Computed values

When a nanosheet of CrSiTe3 (space group R-3, rhombohedral) (N = 2 layers) is calculated with DFT-HSE06, the calculated bandgap energy is 0.93 eV. As measured, bulk CrSiTe3 (layered rhombohedral R-3) has a band gap of 0.4 eV (single crystal, 300 K, UV-visible absorption).